1. CoIr₃ in C2/m, No. 12: r2SCAN meta-GGA formation energy 0.00 eV per atom
2. CuMgScTe₃ in P2₁/m, No. 11: r²SCAN+rVV10 formation energy -0.88 eV per atom
3. Y₆PuO₁₂ in R3̄, No. 148: r2SCAN meta-GGA formation energy -3.69 eV per atom
4. Rb₂TaI₂Br₄ in Fmmm, No. 69: r²SCAN+rVV10 formation energy -1.36 eV per atom
5. Au12In3Al in P4/mmm: r2SCAN meta-GGA formation energy -0.13 eV per atom
6. BaZnIn₂Ge in Imm2, No. 44: r2SCAN meta-GGA formation energy -0.41 eV per atom
7. YPdAuIn in F4̄3m, No. 216: r2SCAN meta-GGA formation energy -0.81 eV per atom
8. Ba₃Mg₈Ag₃ in Immm, No. 71: r2SCAN meta-GGA formation energy -0.09 eV per atom
9. Rb₂PbCuF₆ in I4/m, No. 87: r²SCAN+U formation energy -2.53 eV per atom
10. Ba2AgOsO6 in I4/m: r2SCAN meta-GGA formation energy -1.87 eV per atom
11. Ta₃PtN in Cmcm, No. 63: r2SCAN meta-GGA formation energy -0.84 eV per atom
12. tavorite Li₂FeV(PO₄)₂F₂: r²SCAN+U formation energy -2.60 eV per atom
13. Ti₂Cr₂AlC₃ MAX phase: r2SCAN meta-GGA formation energy -0.57 eV per atom
14. Ta₅Nb₄Ir in P4/mmm, No. 123: r2SCAN meta-GGA formation energy -0.14 eV per atom
15. MnCr2Te4 in Fd-3m: r²SCAN+rVV10 formation energy -0.49 eV per atom
16. C₆H₁₁NO₂ in P1̄, No. 2: r²SCAN+rVV10 formation energy -0.37 eV per atom
17. BaCu₂Si in Cmcm, No. 63: r2SCAN meta-GGA formation energy -0.24 eV per atom
18. Sc₃Zr in Imm2, No. 44: r2SCAN meta-GGA formation energy 0.01 eV per atom
19. BaBi₂Al₄O₁₂ in I4/m, No. 87: r2SCAN meta-GGA formation energy -2.45 eV per atom
20. K₃Pu₃VS₈ in R3̄m, No. 166: r²SCAN+rVV10 formation energy -1.76 eV per atom
21. Y₅ZrAg₄ in P4/mmm, No. 123: r2SCAN meta-GGA formation energy -0.22 eV per atom
22. YCuGa2 in Cmmm: r2SCAN meta-GGA formation energy -0.59 eV per atom
23. monoclinic tridymite (silica) in Cc, No. 9: r2SCAN meta-GGA formation energy -3.01 eV per atom [expt.: SiO2 (P3221): formation enthalpy -910.6 kJ/mol (298.15 K, CODATA key value)]
24. Ca₃Sc₂Bi₄ in C2/m, No. 12: r²SCAN+rVV10 formation energy -0.86 eV per atom